Calculated properties

C10H11Br2CuNO5S (P-1, No. 2); r2SCAN+rVV10; cell volume per atom 10.7 A^3/atom
KNaNbOF5 (P4/nmm); r2SCAN; cell volume per atom 16.6 A^3/atom [measured: KNaNbOF5 (Pna21): volume 15.75 Å³/atom (153 K, diffraction)]
As2 Ba1 Na1 (Pnma, No. 62); r2SCAN+rVV10; cell volume per atom 27.9 A^3/atom
Am3 Li1 O6 Ta1 (R-3c, No. 167); r2SCAN; cell volume per atom 13.7 A^3/atom